DFT results

formula	symmetry	case	lab value	method	result
intermetallic NaMg2CdIn2	P4/mmm, tetragonal	-	-	r²SCAN	smallest principal value of the phonon-limited resistivity tensor at 300 K 6.84 μΩ cm; ρ_max/ρ_min over crystal directions 2.63; phonon-limited resistivity at 77 K from the Ziman formula (r2SCAN) 1.75 μΩ cm; temperature coefficient of the phonon-limited resistivity at 300 K in r2SCAN 0.35 % per K; electron transport lifetime τ_tr at 300 K (Drude model, r2SCAN) 10.0 fs; intraband plasma energy at the r2SCAN level 7.52 eV
sodium niobium oxide NaNbO3	R3m, rhombohedral	-	NaNbO3 (Pbcm): formation enthalpy -1315.9 kJ/mol (298 K)	r2SCAN+rVV10	E_form -2.75 eV atom⁻¹
intermetallic CaMg2Ag	Pnma, orthorhombic	-	-	r²SCAN	net magnetic moment μ 0.00 μ_B/atom
La2GeI2	R-3m, rhombohedral	-	-	r²SCAN	ion-clamped dielectric constant 10.17
copper selenide CuSe2	Pa-3, cubic	-	-	r²SCAN	crystal density 6.38 g/cm3; formation energy ΔE_cp relative to the most competing phases 6 meV per atom; cohesive energy per atom 3.11 eV atom⁻¹; density of states at the Fermi energy 0.57 per eV per atom
Ba2Ga2Se	R-3m	-	-	r2SCAN+rVV10	crystal density 5.23 g/cm3; formation energy ΔE_cp relative to the most competing phases 22 meV per atom; cohesive energy per atom 3.93 eV atom⁻¹; density of states at the Fermi energy 0.32 per eV per atom
CsBiCdCl6	P312	-	-	r2SCAN+rVV10	cell volume per atom 35.1 Å3/atom
intermetallic Li2IrPt	P-6m2, hexagonal	-	-	r2SCAN+rVV10	cell volume per atom 13.3 Å3/atom
calcium lead erbium sulfide CaPb4Er4S11	C2/m, monoclinic	-	-	GGA-PBEsol	E_form -1.49 eV atom⁻¹
Ir5PtBe4	P4/mmm	-	-	r²SCAN	crystal density 17.13 g/cm3; formation energy ΔE_cp relative to the most competing phases 11 meV per atom; cohesive energy per atom 6.17 eV atom⁻¹; density of states at the Fermi energy 0.33 per eV per atom
TiO(C2O4)	Imm2, orthorhombic	-	-	r2SCAN+D4	E_form -1.86 eV atom⁻¹
Ru2HfAl	Fm-3m	-	-	linear response in PBEsol	EPC constant λ 0.41
Y2TeO6	P321, trigonal	-	-	a calculation of effective masses (r2SCAN on HSE06's structure, without spin-orbit coupling)	smallest principal effective mass of holes 6.11 m0; m_h* along the heaviest direction 8.36 m0; splitting between the top two valence bands at the VBM 0.17 eV; smallest splitting between the lowest and next conduction bands near the conduction band minimum 0.17 eV; minimum splitting between the top two valence bands near the VBM 0.02 eV; energy separation between the CBM and the opposite-spin conduction band edge 0.00 eV
intermetallic LaIr2Ga2	I4/mmm, tetragonal	-	-	GGA-PBE	cell volume per atom 19.1 Å3/atom
calcium magnesium mercury phosphide CaMgHgP2	P3m1, trigonal	temperature: 300, grain: 50	-	Boltzmann equation in PET-MAD, on a structure that the potential relaxed and DFT didn't	average lattice thermal conductivity at 300 K from the Boltzmann transport equation with a machine-learned potential 2.27 W m⁻¹ K⁻¹; κ_ph at 300 K along the most thermally conductive direction, from the BTE using a machine learning potential (MLP) 2.46 W m⁻¹ K⁻¹; smallest eigenvalue of κ_lat (ML potential, phonon BTE, T = 300 K) 1.87 W m⁻¹ K⁻¹; κ_ph anisotropy ratio (max/min, 300 K, MLFF + BTE) 1.32; average lattice thermal conductivity without isotope scattering at 300 K from the Boltzmann transport equation with a machine-learned interatomic potential 2.29 W m⁻¹ K⁻¹; mean relative phonon linewidth at 300 K (BTE, machine-learning potential) 2.5 %
C15 NaAu2	-	element: Au	-	PBEsol, harmonic	1D u_rms (Au, 298 K, PBEsol) 0.096 Å
cesium beryllium hydride CsBeH3	Pmmn, orthorhombic	-	-	r2SCAN+rVV10	computed energy band gap 3.41 eV
lithium titanium nitride Li5TiN3	Imm2, orthorhombic	-	-	r2SCAN+D4	E_form -1.02 eV atom⁻¹
ZrVO3(PO4)	P-3	-	-	GGA-PBEsol	net magnetic moment μ 0.00 μ_B/atom
ytterbium fluoride YbF2	P-62m, hexagonal	-	YbF2 (Fm-3m): formation enthalpy -1184 kJ/mol (298 K)	r²SCAN	E_form -4.00 eV atom⁻¹
CeIrSb	P63mc	-	-	r²SCAN	crystal density 10.99 g/cm3; cohesive energy per atom 5.47 eV atom⁻¹; density of states at the Fermi energy 0.157 per eV per atom
barium palladium silicide BaPdSi3	I4mm, tetragonal	-	-	PBEsol with the coupling to phonons	Sommerfeld coefficient 5.99 mJ/(mol K²)
Mo2Sb3BO12	C2/c, monoclinic	-	-	HSE06	computed energy band gap 3.48 eV
barium lead sulfide BaPb2S3	Cmcm, orthorhombic	-	-	r2SCAN+rVV10	electron effective mass for density of states calculations 1.44 m0; effective electron mass m_n* in the direction of lowest mass 0.17 m0; electron effective mass in the heaviest direction 12.13 m0; energy of the next band above the CBM at the same k-point, relative to the CBM 0.05 eV; hole density-of-states effective mass 0.77 m0; smallest principal effective mass of holes 0.24 m0
KPO3	R3m, rhombohedral	-	KPO3 (Pnma): volume 17.11 Å³/atom (diffraction)	HSE06	cell volume per atom 18.2 Å3/atom
intermetallic CaSn2	Imma, orthorhombic	-	-	r²SCAN	cell volume per atom 28.7 Å3/atom
yttrium tin telluride Y2SnTe	R-3m, rhombohedral	-	-	r²SCAN	lowest Drude plasma frequency in any crystal direction 2.00 eV; largest principal value of the plasma frequency tensor 2.19 eV; root-mean-square band velocity at E_F 5.97 10⁵ m/s; product of bulk resistivity and electron mean free path 66.5 10⁻¹⁶ Ω m²; best-axis resistivity scaling figure of merit ρ_0 × λ 64.0 10⁻¹⁶ Ω m²; resistivity × electron MFP, worst axis 72.1 10⁻¹⁶ Ω m²
magnesium platinum germanide MgPtGe	F-43m, cubic	-	-	r²SCAN	E_form -0.61 eV atom⁻¹
SnCl2·H2O	P2_12_12_1, orthorhombic	-	-	r2SCAN+rVV10	E_form -1.14 eV atom⁻¹
calcium cobalt rhodium hydride Ca2CoRhH6	Fm-3m, cubic	-	-	r²SCAN	bulk resistivity at room temperature 3.9 μΩ cm
Li2AlCl5	P21	-	-	r2SCAN+rVV10	highest piezoelectric coupling k² for thickness-longitudinal vibration 3.9 %; maximum longitudinal piezoelectric strain coefficient 13.5 pC/N; piezoelectric coefficient e_33 along the direction of its maximum 0.21 C m⁻²; max. clamped-film piezoelectric constant e31,f 0.25 C m⁻²; maximum longitudinal piezoelectric voltage coefficient 254.0 mV m/N; highest thin-film figure of merit for energy harvesting (e31,f²/ε) 1.3 GPa
intermetallic MgIr2In	Fm-3m, cubic	-	-	r²SCAN	E_form -0.33 eV atom⁻¹